Computed values

Q: What does HSE06+D3(BJ) give for Hf3Te2 (I4/mmm) (+1.5% uniaxial strain along [100])?
A: The electronic density of states near the Fermi level (within about 0.2 eV) is 0.306 states/eV per atom.

Q: What does DFT-r2SCAN give for Mn2O3 (R-3)?
A: The electronic density of states near the Fermi level (within about 0.2 eV) is 0.752 states/eV per atom and the maximum spin magnetic moment on a single atom is 3.109 μ_B.
In the lab, Mn2O3 (Pbca) shows an ordered moment of 3.3 μB (for Mn, 2 K, neutron powder diffraction).

Task: estimate the SOGGA result for MgCd3Se3Te (Pmm2, orthorhombic) (-0.5% biaxial strain parallel to (001)).
Answer: electronic density of states near the Fermi level (within about 0.2 eV) 0.194 states/eV per atom, E_strained − E_unstrained 0.500 meV atom⁻¹ and average in-plane stress (tensile positive) -0.583 GPa

Task: estimate the DFT-PBEsol result for IrCuAl2 (Cmme, orthorhombic).
Answer: electronic density of states near the Fermi level (within about 0.2 eV) 0.082 states/eV per atom

Q: What does DFT-PBEsol give for ordered Zr0.5Ti0.5Co (Fm-3m, cubic) (-0.8% biaxial strain parallel to (111))?
A: The electronic density of states near the Fermi level (within about 0.2 eV) is 1.235 states/eV per atom, the mean Fermi velocity ⟨vF⟩ is 3.012 10⁵ m/s, the spin polarisation in the vicinity of the Fermi level is -4.65 %, the maximum spin magnetic moment on a single atom is 0.497 μ_B, the E_strained − E_unstrained is 0.968 meV atom⁻¹ and the average in-plane stress (tensile positive) is -1.227 GPa.

Task: estimate the DFT-PBEsol result for WTiSi2 (Pmn21, orthorhombic) (-3.6% (010) biaxial strain, out-of-plane dimension fixed).
Answer: electronic density of states near the Fermi level (within about 0.2 eV) 0.564 states/eV per atom, E_strained − E_unstrained 59.23 meV atom⁻¹ and average in-plane stress (tensile positive) -19.73 GPa

Task: estimate the TM result for FeIr3 (Pm-3m, cubic) (constrained to the UIr3 lattice).
Answer: electronic density of states near the Fermi level (within about 0.2 eV) 1.115 states/eV per atom, mean Fermi velocity ⟨vF⟩ 3.200 10⁵ m/s, spin polarisation in the vicinity of the Fermi level 22.00 % and maximum spin magnetic moment on a single atom 3.216 μ_B

Task: estimate the vdW-DF-cx result for CoPtIr2Si4 (Pm, monoclinic).
Answer: electronic density of states near the Fermi level (within about 0.2 eV) 0.267 states/eV per atom

Task: estimate the r²SCAN+rVV10 result for CoNi3Sn2 (P-3m1, trigonal).
Answer: electronic density of states near the Fermi level (within about 0.2 eV) 0.670 states/eV per atom

Q: What does DFT-HSE06 give for Fe7Co (Fm-3m, cubic)?
A: The electronic density of states near the Fermi level (within about 0.2 eV) is 0.656 states/eV per atom, the spin polarisation in the vicinity of the Fermi level is -63.50 % and the maximum spin magnetic moment on a single atom is 3.186 μ_B.

Task: estimate the DFT-PBEsol result for La2PdCu (P4/mmm).
Answer: electronic density of states near the Fermi level (within about 0.2 eV) 1.027 states/eV per atom, mean Fermi velocity ⟨vF⟩ 3.910 10⁵ m/s, G_Hill 14.50 GPa, VRH Young's modulus 40.52 GPa, elastic modulus C11 88.34 GPa and elastic modulus C12 57.59 GPa

Q: What does DFT-PBEsol give for PbGe3 (R3m)?
A: The electronic density of states near the Fermi level (within about 0.2 eV) is 0.131 states/eV per atom.